compound; space group; case; method; remark; result; observed
InN3Sc2; C2/m; -; DFT (PBE); -; V/N 12.0 A^3/atom; -
tetragonal HfO2; -; +1% biaxial strain in the (001) plane; GW (G₀W₀@LDA); -; computed direct band gap 6.450 eV; unstrained HfO2 (monoclinic, P21/c): smallest direct gap 5.61 eV (powder, 300 K, diffuse reflectance)
BeS2Zn; P3m1; -; optB88-vdW; doubtful; frequency of the lowest Γ-point optical mode (negative values denote imaginary frequencies) 102.5 cm⁻¹; -
IrMoO8W2; Cmm2; -; AM05; -; density of states N(E) averaged over approximately EF ± 0.4 eV 0.510 states/eV per atom; -
N2NbTa; C2; -; r2SCAN+rVV10; -; density of states N(E) averaged over approximately EF ± 0.4 eV 0.115 states/eV per atom; -
C3Si2Sn; P3m1; -3% biaxial strain in the (0001) plane; DFT (PBE); -; "lattice parameter along the a axis 3.159 angstrom; lattice constant c 8.385 angstrom; calculated density 4.834 g cm⁻³; avg. NN distance rNN 1.818 angstrom; min. Si–1NN distance 1.829 angstrom; longest Si bond length in the first coordination shell 1.942 angstrom"; -
S3SeTi2; P3m1; on the lattice of Hf2S3Se; DFT (PBE); doubtful: the gap is so narrow that the bands may be crossed or inverted; computed E_gap 0.05 eV; -
Sb4Sn3; P6_3/m; -; DFT (LDA); without LO-TO splitting; top zone-centre optical mode 175 cm⁻¹; -
Ba2O6RuTa; Fm-3m; +3% uniaxial strain along [001]; PET-OMat-S (machine-learned potential); -; V/N 13.9 A^3/atom; -
AsGa2In2P3; R3m; +3% uniaxial strain along [0001]; DFT (LDA); -; V/N 23.5 A^3/atom; -
Sb2S3; -; sheet, +2% biaxial strain in its plane; hybrid DFT (HSE06); -; VBM depth below vacuum 6.62 eV; -
alpha-cristobalite O2Si; -; -; PET-OMAD-S (machine-learned potential); -; V/N 14.9 A^3/atom; volume 14.27 Å³/atom (diffraction)
Ga2InN3; Immm; -; DFT (PBE); -; ΘD (elastic) 568.2 K; -
As4B3In; P-43m; -; DFT (LDA); -; V/N 16.9 A^3/atom; -
AsGaInSb; R3m; +3% biaxial strain in the (0001) plane, other dimensions held; DFT (LDA); doubtful; elastic strain energy 17.43 meV per atom; -
HgMgO2; P3m1; -; SevenNet-l3i5 (machine-learned potential); -; elastic stiffness coefficient c44 21.67 GPa; -
HfO4V; Cmmm; +2.25% uniaxial strain along [001], other dimensions held; DFT (PBE); -; "density of states N(E) averaged over approximately EF ± 0.2 eV 0.428 states/eV per atom; spin polarisation near the Fermi level 100 %; maximum spin magnetic moment on a single atom 1.035 μB; elastic strain energy 7.035 meV per atom; uniaxial tensile stress (negative in compression) 8.707 GPa"; -
GaO4Ta; Cmc2_1; -1% biaxial strain in the (010) plane; DFT (PBE); -; computed direct band gap 2.397 eV; -
SiSn; Cm; -1% uniaxial strain along [010]; SevenNet-l3i5 (machine-learned potential); -; V/N 27.1 A^3/atom; -
PtS4Sn; C2/m; -; hybrid DFT (HSE06); -; computed E_gap 1.70 eV; -
AlFe2Mo; Fm-3m; -; DFT (PBEsol); "not the ground state; without LO-TO splitting"; top zone-centre optical mode 357 cm⁻¹; -
HgMnO10V3; C2/m; -; PBE+U; -; net magnetic moment μ 0.20 μ_B/atom; -
FeNi2O4; Fd-3m; -; DFT (PBEsol); doubtful; density of states N(E) averaged over approximately EF ± 0.4 eV 0.763 states/eV per atom; -
AgNi; P4/mmm; on the lattice of NiCu; DFT (LDA); doubtful; density of states N(E) averaged over approximately EF ± 0.2 eV 0.807 states/eV per atom; -